First-principles data

Within r²SCAN+rVV10, a GaAlSb₂(11-20) slab (space group P3m1, trigonal) (8.8 Å thick film) is found to have an electron affinity of 3.99 eV.
a Li₂TaNbO₆(0 1 0) slab (space group Amm2, orthorhombic) (6.6 Å thick film) was studied in GGA-PBEsol, where its electron affinity equals 3.86 eV.
Within HSE06@PBE, a MgZnSe₂(11-20) slab (space group P3m1, trigonal) (4.1 Å thick film) is found to have an electron affinity of 3.12 eV.
A 2D slab of skippenite (Bi₂Se₂Te) (space group R-3m, rhombohedral) (thickness 1 layer) was studied in HSE06@PBE, where its electron affinity equals 4.49 eV.
a Ba₃In₂O₆(1 0 1) slab (space group I4/mmm, tetragonal) (12.3 Å thick film) was studied in GGA-PBE, where its electron affinity equals 3.07 eV.
Within GGA-PBEsol, a CsInSe₃(0 1 0) slab (space group P2₁/c, monoclinic) (11.8 Å thick film) is found to have an electron affinity of 3.11 eV.
A 2D slab of MgGeSi₂O₆ (space group R3, rhombohedral) (2-layer) was studied in HSE06@PBE (remark: doubtful), where its electron affinity equals 0.83 eV.
Within GGA-PBEsol, the (11-20) surface of GeSi3C3Sn (space group R3m) (6.7 Å film) is found to have an electron affinity of 4.35 eV.
Within HSE06@PBE, the (100) surface of GaAl4As5 (space group Imm2) (4.1 Å film) (remark: doubtful: the k-points may have missed a band edge, or a crossing of bands) is found to have an electron affinity of 3.43 eV.
Within HSE03, a neutral N_Al center in a sheet of AlN (32-site supercell) (remark: doubtful: differences from other cells or methods may come from unequal k-meshes, smearings or other settings) is found to have an electron affinity of 2.62 eV.
Within HSE06+D3(BJ), the (110) surface of zinc-blende InSb (space group F-43m) (4.7 Å film) is found to have an electron affinity of 3.53 eV. As measured, it has an electron affinity of 4.59 eV (single crystal, (110) face, photoelectric threshold minus gap).
a Ga₂NAs(11-20) slab (space group P3m1, trigonal) (7.3 Å thick film) was studied in GGA-PBE, where its electron affinity equals 4.42 eV.
Within PBEsol+D3, a sheet of MgSn5O6 (space group Pmm2) (1 layer) (remark: doubtful) is found to have an electron affinity of 2.56 eV.
Within rev-vdW-DF2, a sheet of α-GeSe (space group Pnma) (2 layers) is found to have an electron affinity of 3.70 eV. In the lab, GeSe (Pnma) shows an electron affinity of 4.27 eV (ionisation energy less the band gap).
Within vdW-DF, a 2D slab of W₂Se₃S (space group Cm, monoclinic) (thickness 1 layer) is found to have an electron affinity of 3.79 eV.
Within HSE06@PBE, the (110) surface of orthorhombic tridymite (SiO2) (space group C2221) (13.1 Å film) is found to have an electron affinity of 4.11 eV. Experimentally, SiO2 (phase not stated) has an electron affinity of 0.9 eV.